Calculated properties

MgZnGa₄Te₈ (P-4) | r2SCAN | shear modulus: 19 GPa | Young's modulus: 48 GPa
Sc₉W₄O₂₆ (C2/m) | r2SCAN+U | shear modulus: 75 GPa | Young's modulus: 197 GPa
WO₂ (P2₁/c) | r2SCAN+U | shear modulus: 79 GPa | Young's modulus: 201 GPa
Nb₅VC₃ (P31m) | r2SCAN | shear modulus: 102 GPa | Young's modulus: 266 GPa
BaMg₂Sb₂ (P-3m1) | r2SCAN+rVV10 | shear modulus: 28 GPa | Young's modulus: 68 GPa
Ho2SiO5 (P21/c) | r2SCAN | shear modulus: 64 GPa | Young's modulus: 169 GPa
Pt₂Al₂Si (P-3m1) | r2SCAN | shear modulus: 55 GPa | Young's modulus: 149 GPa
TaNb₃₈O₄₀ (P1) | r2SCAN | shear modulus: 148 GPa | Young's modulus: 373 GPa
HfTa4C5 (I4/m) | r2SCAN | shear modulus: 226 GPa | Young's modulus: 550 GPa [experiment: Ta0.8Hf0.2C (alloy, Fm-3m): Young's modulus 484 GPa (nanoindentation)]
ZnBeSiO₄ (R3) | r2SCAN | shear modulus: 64 GPa | Young's modulus: 170 GPa
brookite TiO2 (Pbca) | r2SCAN+U | shear modulus: 92 GPa | Young's modulus: 242 GPa [experiment: TiO2 (P42/mnm): shear modulus 111.6 GPa (Hill average of measured elastic constants), Young's modulus 284.2 GPa (density 4250 kg/m3, read from graph)]
Rb₂KZr₂I₇ (C2/c) | r2SCAN+rVV10 | shear modulus: 9 GPa | Young's modulus: 23 GPa
YTiGe (P4/nmm) | PBEsol | shear modulus: 49 GPa | Young's modulus: 126 GPa
Sc2WRu5B2 (P4/mbm) | r2SCAN | shear modulus: 123 GPa | Young's modulus: 317 GPa
Sr₂Bi₃FeO₁₂ (P-1) | r2SCAN | shear modulus: 58 GPa | Young's modulus: 149 GPa
CrSnSbO₆ (P4₂nm) | r2SCAN | shear modulus: 110 GPa | Young's modulus: 283 GPa
CuO₂ (Pbca) | r2SCAN+U+rVV10 | shear modulus: 58 GPa | Young's modulus: 152 GPa
ZrRhGe (Pnma) | r2SCAN | shear modulus: 87 GPa | Young's modulus: 224 GPa
Pb₈Cr₇OsO₃₂ (P1) | r2SCAN | shear modulus: 21 GPa | Young's modulus: 56 GPa
ScSbO₄ (P2/c) | r2SCAN+rVV10 | shear modulus: 103 GPa | Young's modulus: 264 GPa
YPtAlO5 (Pbam) | r2SCAN | shear modulus: 90 GPa | Young's modulus: 233 GPa
Y₉Hf₁₀N₂₀ (P-1) | r2SCAN | shear modulus: 154 GPa | Young's modulus: 372 GPa
Na₂HfTeO₆ (P2₁/c) | r2SCAN | shear modulus: 101 GPa | Young's modulus: 242 GPa
WO₃ (P2₁3) | r2SCAN+U | shear modulus: 30 GPa | Young's modulus: 82 GPa
MnInCrS4 (Imma) | r2SCAN | shear modulus: 33 GPa | Young's modulus: 87 GPa
ScHfP2 (P4/nmm) | r2SCAN+rVV10 | shear modulus: 85 GPa | Young's modulus: 210 GPa
Na7O3(OH) (Cmc21) | r2SCAN+rVV10 | shear modulus: 22 GPa | Young's modulus: 56 GPa
Ag4ZnGa3O8 (R-3m) | r2SCAN | shear modulus: 43 GPa | Young's modulus: 118 GPa
TiMnAl₂ (P4/mmm) | r2SCAN | shear modulus: 71 GPa | Young's modulus: 173 GPa
Ba₃Y₂O₆ (Cmce) | r2SCAN | shear modulus: 29 GPa | Young's modulus: 76 GPa
KThPt4 (P6/mmm) | r2SCAN | shear modulus: 13 GPa | Young's modulus: 35 GPa
TiTaAuN (P63mc) | r2SCAN | shear modulus: 77 GPa | Young's modulus: 207 GPa